{"formula": "Ti2PbSrO6", "sg": "I-42m, #121", "case": "+3% uniaxial strain along [001]", "xc": "GGA-PBE", "calculated bandgap energy [eV]": 1.77, "measured": "Pb0.5Sr0.5TiO3 (alloy): optical gap = 3.55 eV (film)"}
{"formula": "Cd2SSe", "sg": "Cm, #8", "case": "Cm order with 50% unlike pairs", "xc": "HSE06@PBE", "calculated bandgap energy [eV]": 1.64}
{"formula": "Al3P2As", "sg": "P3m1, #156", "xc": "GW (G0W0@LDA)", "calculated bandgap energy [eV]": 1.84}
{"formula": "V2TaMoSi4", "sg": "Pmm2", "xc": "r²SCAN", "calculated bandgap energy [eV]": 0.00}
{"formula": "AlH3", "sg": "Pnnm", "case": "-1% uniaxial strain along [100]", "xc": "HSE06@PBE", "calculated bandgap energy [eV]": 4.29, "measured": "unstrained AlH3 (R-3c): optical gap = 3.72 eV (powder, UV-vis diffuse reflectance absorption edge)"}
{"formula": "TaAlO4", "sg": "P2/c, #13", "xc": "HSE06@PBE", "calculated bandgap energy [eV]": 5.44}
{"formula": "gray As", "case": "+2.4% uniaxial strain along [1-100]", "xc": "PBE+D3(BJ)", "calculated bandgap energy [eV]": 0.00, "measured": "unstrained As (amorphous): band gap = 1.18 eV (300 K)"}
{"formula": "A15 Cr3Ge", "case": "-3% uniaxial strain along [110]", "xc": "GGA-PBEsol", "calculated bandgap energy [eV]": 0.00, "measured": "unstrained Cr3Ge (A15, Pm-3n): band gap = 0 eV (a metal, no gap)"}
{"formula": "Li3LaBi2", "sg": "P-3m1", "case": "+2% biaxial strain in the (0001) plane", "xc": "r2SCAN+D3(BJ)-ATM", "calculated bandgap energy [eV]": 0.40}
{"formula": "L12 Pd3Au", "sg": "Pm-3m", "xc": "RPBE", "calculated bandgap energy [eV]": 0.00}
{"formula": "NbBiSn2O6", "case": "freestanding sheet, +1.6% biaxial strain in its plane", "xc": "HSE", "calculated bandgap energy [eV]": 3.72}
{"formula": "CdH2O2", "sg": "P-3m1", "case": "+1.5% uniaxial strain along [11-20]", "xc": "r2SCAN+rVV10", "calculated bandgap energy [eV]": 2.14, "measured": "CdH2O2 (P-3m1): band gap = 4.45 eV (nanostructure, 40 nm, optical absorption)"}
{"formula": "Ga4Te2SeS", "sg": "P3m1, #156", "xc": "HSE06@PBE", "calculated bandgap energy [eV]": 0.61}
{"formula": "InGa3Te4", "sg": "P3m1", "xc": "PBE+D3(BJ)", "calculated bandgap energy [eV]": 0.20}
{"formula": "Hf3Si3N8", "sg": "R3, #146", "case": "+0.5% uniaxial strain along [1-100]", "xc": "GGA-PBEsol", "calculated bandgap energy [eV]": 2.72}
{"formula": "AlInN2", "sg": "I-42d, #122", "xc": "HSE06@PBE", "calculated bandgap energy [eV]": 2.36, "measured": "Al0.5In0.5N (alloy, wurtzite, P63mc): optical gap = 2.56 eV (film, sputtered on sapphire, degenerate n-type 10^20-10^21 cm-3, Burstein-Moss shifted)"}
{"formula": "SnRuSr2O6", "sg": "I4/m, #87", "case": "-1.2% uniaxial strain along [100]", "xc": "GGA-PBE", "remark": "not the ground state", "calculated bandgap energy [eV]": 0.00}
{"formula": "CsH2SbO4", "sg": "P21, #4", "xc": "HSE06@PBE", "calculated bandgap energy [eV]": 4.49}
{"formula": "SnGeO2", "sg": "Cmc21, #36", "xc": "HSE06@PBE", "calculated bandgap energy [eV]": 2.30}
{"formula": "Al2TiBi3O9", "sg": "P4/mmm, #123", "case": "at 8 GPa", "xc": "r²SCAN", "calculated bandgap energy [eV]": 0.00}
{"formula": "ZrZn3", "sg": "P63/mmc", "xc": "GGA-PBE", "calculated bandgap energy [eV]": 0.00}
{"formula": "cubic perovskite TiCaO3", "case": "+2% biaxial strain in the (001) plane, other dimensions held", "xc": "GW (G0W0@PBE)", "calculated bandgap energy [eV]": 3.15, "measured": "unstrained TiCaO3 (Pnma): band gap = 3.5 eV (approximate value)"}
{"formula": "MnPS3", "sg": "C2/m, #12", "case": "+5.4% shear strain between [010] and [100]", "xc": "DFT-LDA", "calculated bandgap energy [eV]": 0.76, "measured": "unstrained MnPS3 (C2/m): band gap = 3.0 eV"}
{"formula": "CrCoCl6", "case": "freestanding sheet", "xc": "GGA-PBE", "calculated bandgap energy [eV]": 1.15}
{"formula": "Zn3Cd4BeTe8", "sg": "Pm, #6", "xc": "r2SCAN+D4", "calculated bandgap energy [eV]": 1.69}
{"formula": "B1 PbTe", "case": "-1% biaxial strain in the (001) plane", "xc": "PBE0", "calculated bandgap energy [eV]": 1.66, "measured": "unstrained PbTe (Fm-3m): band gap = 0.29 eV (bulk)"}
{"formula": "InKClBr", "sg": "P4mm, #99", "xc": "GW (G0W0@PBE)", "calculated bandgap energy [eV]": 3.99}
{"formula": "Ag2Ba2PSb", "sg": "P-6m2, #187", "case": "on the lattice of Ba2Ag2PAs", "xc": "PW91", "calculated bandgap energy [eV]": 0.00}
{"formula": "AlNi2", "sg": "P-3m1, #164", "case": "+4.5% uniaxial strain along [11-20], other dimensions held", "xc": "GGA-PBEsol", "calculated bandgap energy [eV]": 0.00}
{"formula": "WSSe", "case": "freestanding sheet, -0.5% biaxial strain in its plane", "xc": "HSE06@PBE", "calculated bandgap energy [eV]": 2.25}
{"formula": "GaInO3", "sg": "R32, #155", "case": "-1.2% biaxial strain in the (0001) plane", "xc": "DFT-LDA", "calculated bandgap energy [eV]": 1.39, "measured": "unstrained GaInO3 (β-Ga2O3 type, C2/m): band gap = 3.3 eV (approximate)"}
{"formula": "CdMgSSe", "sg": "Pmm2, #25", "case": "-3% biaxial strain in the (001) plane", "xc": "GW (G0W0@PBE)", "calculated bandgap energy [eV]": 2.75}